DFT results

Q: What does r2SCAN meta-GGA give for the Vac_Ru^{×} defect (site 1 of 2) in orthorhombic Ru3CoRh2Al6 [Cmmm, no. 65] (cell size N_atoms = 36)?
A: The density of states within about 0.4 eV of the Fermi energy is 0.398 states/eV per atom.

Q: What does r2SCAN meta-GGA give for cubic YScIrZn (110) [F-43m, no. 216] (9.5 Å thick film)?
A: The surface energy is 1.20 J/m^2.

Task: estimate the DFT-LDA result for a (0001)-cut slab of Rh2Pd3 (~11 Å slab cut parallel to {111} of the cubic parent structure, with Co occupying the outermost Rh sites).
Answer: density of states within about 0.2 eV of the Fermi energy 1.299 states/eV per atom, near-EF spin polarization -63.20 % and maximum spin magnetic moment on a single atom 1.967 μ_B

Task: estimate the DFT-LDA result for the Sb_Ir defect in tetragonal Cs2IrClBr5 [I4mm, no. 107] (sublattice concentration 1/4) (remark: doubtful: it includes the strain energy of another functional's geometry).
Answer: substitution energy -1.27 eV

Task: estimate the AK13 result for the Cr_Ag defect (site 2 of 2) in orthorhombic silver thioarsenate (Ag3AsS4) [Pmn2_1, no. 31] (sublattice concentration 1/12).
Answer: calculated widest gap in the density of states around EF 0.273 eV and calculated HOMO-LUMO energy gap ΔEHL 0.000 eV

Task: estimate the DFT (PBEsol) result for tetragonal NpRu2Si2 (100) [I4/mmm, no. 139] (8.2 Å thick film) (remark: doubtful: the result may have an error that comes from the set-up or the analysis).
Answer: maximum spin magnetic moment on a single atom 3.498 μ_B

Q: What does MS-PBEl give for a neutral Mn vacancy in Mn2ZnO6 [P-31m] (27-atom cell, from the pure elements) (remark: doubtful: it includes the strain energy of another functional's geometry)?
A: The energy of formation is 9.61 eV.

Task: estimate the CAM-B3LYP result for monoclinic NaSbSeS [P2/m, no. 10] (remark: doubtful: it includes the strain energy of another functional's geometry).
Answer: mixing enthalpy with respect to R-3m NaSbSe2 and R-3m NaSbS2 10.83 meV per atom

Task: estimate the r2SCAN meta-GGA result for monoclinic Ru5Rh2Al7 [P2/m, no. 10].
Answer: a 6.671 Å, cell parameter along the b axis 2.974 Å and c-axis lattice parameter 9.427 Å

Task: estimate the r2SCAN meta-GGA result for rhombohedral Sc4Ir2Si (11-20) [R-3m, no. 166] (11.3 Å thick film).
Answer: workfunction 3.62 eV

Task: estimate the rVV10 result for the Au_Be defect in trigonal NaLiBe2P2 [P-3m1, no. 164] (sublattice concentration 1/8) (remark: doubtful: it includes the strain energy of another functional's geometry).
Answer: substitution energy 1.36 eV

Task: estimate the optB86b-vdW result for an ultrathin sheet of monoclinic TiMoSe4 [C2/m, no. 12] (1L nanosheet).
Answer: workfunction 5.78 eV

Q: What does N12 give for rhombohedral Sc4Pd2AgIn [R-3m, no. 166] (remark: doubtful: it includes the strain energy of another functional's geometry)?
A: The formation energy from the elements is -0.53 eV/atom.

Q: What does HISS give for Ti2MnPt2PdAl2 [P-4m2]?
A: The density of states within about 0.4 eV of the Fermi energy is 0.309 states/eV per atom.

Task: estimate the r2SCAN+SOC result for tetragonal RhPt [I4_1/amd, no. 141].
Answer: density of states within about 0.2 eV of the Fermi energy 1.601 states/eV per atom and mean carrier speed at the Fermi energy 3.454 10⁵ m/s

Task: estimate the SevenNet-0 (machine-learned potential) result for the Ag_Zn defect in orthorhombic zinc metagermanate (ZnGeO3) [Pnma, no. 62] (sublattice concentration 1/8).
Answer: substitution energy 3.07 eV

In the lab, LiO (P63/mmc) shows a volume of 8.47 Å³/atom (diffraction).
Task: estimate the r2SCAN meta-GGA result for hexagonal lithium peroxide (LiO) [P-6m2, no. 187].
Answer: average volume per atom 8.2 Å³/atom

Task: estimate the HSE06 hybrid DFT result for Mg2Y2Cu [Ibam].
Answer: calculated energy band gap 0.00 eV

Task: estimate the r2SCAN meta-GGA result for trigonal Mo2CrRuN4 (10-10) [P-3m1, no. 164] (7.3 Å thick film) (remark: doubtful).
Answer: workfunction 4.91 eV

Q: What does r2SCAN meta-GGA give for trigonal Co3AuSn2 (10-10) [P-3m1, no. 164] (3.7 Å thick film) (remark: doubtful)?
A: The density of states within about 0.2 eV of the Fermi energy is 0.644 states/eV per atom.

Task: estimate the DFT (PBEsol) result for a (100)-cut slab of Pt3Ni (thickness ≈ 8 Å, W substituted for the outermost Ni).
Answer: workfunction 5.55 eV

Task: estimate the r2SCAN+SOC result for a neutral Rh-on-In antisite in IrRhIn2 [P4/mmm] (32-atom cell).
Answer: density of states within about 0.4 eV of the Fermi energy 0.480 states/eV per atom

Q: What does SCAN give for orthorhombic HfBi2Sb [Cmc2_1, no. 36] (remark: doubtful: it includes the strain energy of another functional's geometry)?
A: The mixing enthalpy with respect to Cmcm HfBi3 and Cmcm HfSb3 is 4.108 meV per atom.

Q: What does MACE-MPA-0 (machine-learned potential) give for tetragonal Hf2CN [P4/nmm, no. 129]?
A: The formation energy from the elements is -1.46 eV/atom.